Computed values

[DFT (PBE)] AgCo in P-6m2, hexagonal, -3.6% [1-100] uniaxial strain, lateral dimensions fixed: net magnetic moment μ = 0.84 μB per atom
[PBE+D3(BJ)] Co₅SbO₁₂ in C2/m, monoclinic, sheared by +1.5% between the [010] and [001] axes: mean nearest-neighbour (NN) spacing = 1.896 Å, minimum first-shell coordination distance d_min of Sb = 2.013 Å, distance from Sb to its farthest first-shell neighbor = 2.015 Å
[hybrid DFT (HSE06)] Pb3SnTi2O9 in Pmm2 (remark: doubtful: the step to a band edge, which was taken from another method's bands, may not hold here): computed min. direct gap = 3.480 eV
[MEAM (force field)] MnFe3 in Pm-3m, +1% biaxial strain in the (001) plane: energy difference ΔE with respect to the unstrained lattice = 0.735 meV per atom, average in-plane stress (σ_xx + σ_yy)/2 (tensile > 0) = 0.917 GPa
[DFT (PBE)] AlMn₂As₃ in P-6m2, hexagonal, fixed Sc₂AlAs₃ cell: computed bandgap = 0.00 eV
[DFT (PBEsol)] Na6Cl5I in Cmmm, +0.5% biaxial strain in the (001) plane: energy difference ΔE with respect to the unstrained lattice = 0.000 meV per atom, average in-plane stress (σ_xx + σ_yy)/2 (tensile > 0) = 0.264 GPa
[MACE-MPA-0 (machine-learned potential)] Mn₂CoFe in F-43m, cubic, +1% biaxial strain parallel to (111): volume = 11.3 Å³/atom
[PET-OMAD-S (machine-learned potential)] SnSi2O6 in C2, -1% uniaxial strain along [100]: energy difference ΔE with respect to the unstrained lattice = 0.168 meV per atom, uniaxial stress σ (positive in tension) = -0.369 GPa
[DFT (r2SCAN)] AlCoTi₄N₂ in P-6m2, hexagonal, 1.5 GPa: volume = 12.2 Å³/atom
[DFT (PBE)] rock-salt ZrN, 4 GPa: volume = 12.0 Å³/atom [measured: ZrN (Fm-3m) at ambient pressure: volume 11.99 Å³/atom (diffraction)]
[DFT (PBEsol)] ordered Ta₀.₅Nb₀.₅Bi in C2, monoclinic: E_f = 0.45 eV/atom
[PET-OMat-S (machine-learned potential)] CoIrRu in Imm2, orthorhombic: volume = 13.0 Å³/atom
[PET-OMAD-S (machine-learned potential)] CuBiTe2 in R-3m: volume = 25.6 Å³/atom
[PET-OMat-S (machine-learned potential)] Mo₂Ti₂CN₃ in P3m1, trigonal, -1.5% [0001] uniaxial strain: volume = 10.0 Å³/atom
[MACE-MPA-0 (machine-learned potential)] ZrRb₄Se₄ in P-43m, cubic, fixed Rb₄TiSe₄ cell: Hill shear modulus = 7.39 GPa, E_VRH = 19.53 GPa, single-crystal elastic constant C11 = 34.52 GPa, single-crystal elastic constant C12 = 10.12 GPa, single-crystal elastic constant C44 = 5.22 GPa
[optB88-vdW] ordered LaCl₁.₅I₁.₅ in Amm2, orthorhombic (remark: doubtful): directionally averaged hole effective mass (harmonic mean) = 0.881 mₑ